{"formula": "β-Mg₂Si", "case": "Ca_Mg, 1 in 16", "measured": "undoped Mg2Si (cubic, Fm-3m): band gap 0.77 eV", "xc": "optB88-vdW", "calculated max. energy gap near EF [eV]": 0.336, "calculated HOMO-LUMO energy gap ΔEHL [eV]": 0.336}
{"formula": "ordered In₀.₅Al₀.₅Cl₃", "case": "freestanding sheet", "xc": "TM", "calculated max. energy gap near EF [eV]": 4.313, "calculated HOMO-LUMO energy gap ΔEHL [eV]": 4.313}
{"formula": "orthorhombic Cu₂MgSiS₄", "sg": "Pmn2₁, #31", "case": "Te_S (site 2 of 3), 1 in 16", "measured": "undoped Cu2MgSiS4 (Pmn21): band gap 3.2 eV (powder, UV/Vis/NIR diffuse reflectance)", "xc": "DFT-HSE06", "calculated max. energy gap near EF [eV]": 2.635, "calculated HOMO-LUMO energy gap ΔEHL [eV]": 2.635}
{"formula": "orthorhombic V₂Mg₃O₈", "sg": "Cmce, #64", "case": "Ti_V, 1 in 4", "measured": "undoped V2Mg3O8 (Cmce): optical gap 3.85 eV (fundamental absorption boundary, optical absorption)", "xc": "HSE03", "calculated max. energy gap near EF [eV]": 3.547, "calculated HOMO-LUMO energy gap ΔEHL [eV]": 0.074, "total magnetization of the cell [μB]": 1, "largest local spin magnetic moment μ_spin [μB]": 0.360}
{"formula": "trigonal ordered Mg₀.₅Cd₀.₅Se", "sg": "P3m1, #156", "xc": "DFT-HSE06", "calculated max. energy gap near EF [eV]": 2.107, "calculated HOMO-LUMO energy gap ΔEHL [eV]": 2.107}
{"formula": "MoSeTe", "case": "freestanding sheet", "xc": "DFT-HSE06", "calculated max. energy gap near EF [eV]": 1.718, "calculated HOMO-LUMO energy gap ΔEHL [eV]": 1.718}
{"formula": "Ba2OsH6", "sg": "Fm-3m", "case": "neutral H vacancy, 36-atom cell", "xc": "DFT-HSE06", "calculated max. energy gap near EF [eV]": 1.650, "calculated HOMO-LUMO energy gap ΔEHL [eV]": 1.650, "total magnetization of the cell [μB]": 1, "largest local spin magnetic moment μ_spin [μB]": 0.271}
{"formula": "orthorhombic LuSBr", "sg": "Pmmn, #59", "xc": "HSE06+D3(BJ)", "calculated max. energy gap near EF [eV]": 3.805, "calculated HOMO-LUMO energy gap ΔEHL [eV]": 3.805}
{"formula": "rhombohedral In₂LaCsI₆", "sg": "R3, #146", "case": "Cd_In (site 1 of 2), 25% Cd", "xc": "N12-SX", "calculated max. energy gap near EF [eV]": 1.194, "calculated HOMO-LUMO energy gap ΔEHL [eV]": 0.616, "total magnetization of the cell [μB]": 1, "largest local spin magnetic moment μ_spin [μB]": 0.331}
{"formula": "tetragonal SnAgBaNaSe₄", "sg": "I4̄, #82", "case": "Pb_Na, 1 in 4", "xc": "r2SCAN+SOC", "calculated max. energy gap near EF [eV]": 1.158, "calculated HOMO-LUMO energy gap ΔEHL [eV]": 0.000}
{"formula": "Li3RhH4", "sg": "Cmcm", "xc": "B3LYP", "calculated max. energy gap near EF [eV]": 1.599, "calculated HOMO-LUMO energy gap ΔEHL [eV]": 1.599}
{"formula": "orthorhombic CuSiO₃", "sg": "Pmma, #51", "case": "Fe_Cu, 1 in 8", "measured": "undoped CuSiO3 (dehydrated dioptase, R-3): band gap 3.52 eV (powder, 300 K, UV-VIS reflectance)", "xc": "DFT-r2SCAN", "remark": "not the ground state; doubtful", "calculated max. energy gap near EF [eV]": 0.844}
{"formula": "Ba3GeO5", "sg": "P-43m", "case": "Ga substituting for Ge, 1 in 4", "xc": "DFT-HSE06", "remark": "doubtful: the run may have ended in a false, metastable or unconverged electronic or spin state", "calculated max. energy gap near EF [eV]": 3.830}
{"formula": "triclinic CuB₂SnO₆", "sg": "P1̄, #2", "xc": "DFT-HSE06", "remark": "doubtful", "calculated max. energy gap near EF [eV]": 3.910}
{"formula": "trigonal Zn₂HgMgTe₄", "sg": "P3m1, #156", "case": "neutral Hg_Mg, 32-atom cell", "xc": "DD-PBE0+SOC", "calculated max. energy gap near EF [eV]": 0.829, "calculated HOMO-LUMO energy gap ΔEHL [eV]": 0.829}
{"formula": "orthorhombic ZnMg₂SSe₂", "sg": "Cmc2₁, #36", "case": "Hg_Zn, 1 in 8", "xc": "DFT-HSE06", "calculated max. energy gap near EF [eV]": 3.303, "calculated HOMO-LUMO energy gap ΔEHL [eV]": 3.303}
{"formula": "α-As2Te3", "sg": "C2/m", "case": "Fe substituting for As (6-fold site), 1 in 12", "measured": "undoped As2Te3 (C2/m): band gap 1.0 eV (298 K)", "xc": "DD-RSH-CAM", "remark": "doubtful", "calculated max. energy gap near EF [eV]": 0.968, "calculated HOMO-LUMO energy gap ΔEHL [eV]": 0.968}
{"formula": "tetragonal Ag₂MgSiSe₄", "sg": "I4̄2m, #121", "xc": "PBE0", "calculated max. energy gap near EF [eV]": 2.475, "calculated HOMO-LUMO energy gap ΔEHL [eV]": 2.475}
{"formula": "monoclinic TaNO", "sg": "C2/m, #12", "case": "Bi_Ta (next to 4 N and 2 O), 1 in 16", "measured": "undoped TaNO (C2/m): optical gap 2.15 eV (roughly, at an unstated temperature)", "xc": "DFT-HSE06", "calculated max. energy gap near EF [eV]": 2.482, "calculated HOMO-LUMO energy gap ΔEHL [eV]": 2.482}
{"formula": "rhombohedral IrNi₂MgO₆", "sg": "R3, #146", "case": "Sn_Ni (site 1 of 2), 1 in 8", "xc": "SCAN0", "remark": "doubtful", "calculated max. energy gap near EF [eV]": 0.446, "calculated HOMO-LUMO energy gap ΔEHL [eV]": 0.000, "total magnetization of the cell [μB]": 4, "largest local spin magnetic moment μ_spin [μB]": 1.693}
{"formula": "tetragonal Hg₂SiTe₄", "sg": "I4̄, #82", "xc": "mTASK", "calculated max. energy gap near EF [eV]": 1.399, "calculated HOMO-LUMO energy gap ΔEHL [eV]": 1.399}
{"formula": "rhombohedral AlIn₆Sb₇", "sg": "R3, #146", "case": "neutral Al_In (site 2 of 2), 42-atom cell", "xc": "evGW0@r2SCAN", "calculated max. energy gap near EF [eV]": 0.589, "calculated HOMO-LUMO energy gap ΔEHL [eV]": 0.589}
{"formula": "orthorhombic SiCl₂", "sg": "Pnma, #62", "xc": "HISS", "calculated max. energy gap near EF [eV]": 3.233, "calculated HOMO-LUMO energy gap ΔEHL [eV]": 3.233}
{"formula": "monoclinic Al₅GaAs₃Sb₃", "sg": "Cm, #8", "case": "neutral Ga_Al (site 2 of 5), 24-atom cell", "xc": "DFT-HSE06", "calculated max. energy gap near EF [eV]": 1.253, "calculated HOMO-LUMO energy gap ΔEHL [eV]": 1.253}